First-principles data

TaMo2ReS8 in Pmm2, (010) biaxial strain, ε = +2% / HSE06@PBE / calculated band gap 0.96 eV
W3MoSe4Te4 in Cm / PBE+D3(BJ) / calculated band gap 0.62 eV
Pb2TiSnO6 in P4/mmm / DFT (PBE) / direction-averaged hole mass mh (harmonic mean) 0.484 m₀
A15 Nb3Au, uniaxial strain ε = -3% along [111] / PET-OMAD-S (machine-learned potential) / V/N 17.2 Å^3/atom; vs lab value: unstrained Nb3Au (Pm-3n): volume 17.66 Å³/atom (diffraction)
TaNbN in Cm, uniaxial strain ε = -0.8% along [100] / DFT (PBE) / V/N 13.5 Å^3/atom
CaIrO3-type MgGeO3 / DFT (PBEsol) (remark: doubtful) / relative total energy (C2/c phase taken as zero) 105.9 meV atom⁻¹
Si3CGe2 in Imm2 / GFN1-xTB (tight binding) / density of states within about 0.2 eV of the Fermi energy 0.052 states/eV per atom
stishovite (SiO2) in P42/mnm / DFT (LDA) / direction-averaged hole mass mh (harmonic mean) 1.223 m₀
CoNi3GeSi3 in Pm / r2SCAN+rVV10 / calculated band gap 0.00 eV
RbSrLaTeO6 in F-43m, at 6 GPa / DFT (PBE) / conduction-band effective mass 0.54 m₀
TaNb2CN2 in Immm, (001) biaxial strain, ε = -1.5% / DFT (PBE) / V/N 10.7 Å^3/atom
FeCo2Pt in C2/m / EAM (force field) (remark: without LO-TO splitting) / top zone-centre optical mode 313 cm^-1
fluorite-type PtIn2 / rSCAN / density of states within about 0.2 eV of the Fermi energy 0.356 states/eV per atom / Fermi-surface average of vF 12.04 10⁵ m/s
Ni3Si in Pm-3m / DFT (PBEsol) / bulk modulus 239 GPa
M'-type LuTaO4, at a pressure of 5 GPa / WC (remark: doubtful: it includes the strain energy of another functional's geometry) / enthalpy with the P-4m2 phase taken as zero -146.3 meV atom⁻¹
omega-phase Ti, at a pressure of 2 GPa / GFN1-xTB (tight binding) / lowest zone-center optical phonon frequency (negative if imaginary) -56.79 cm^-1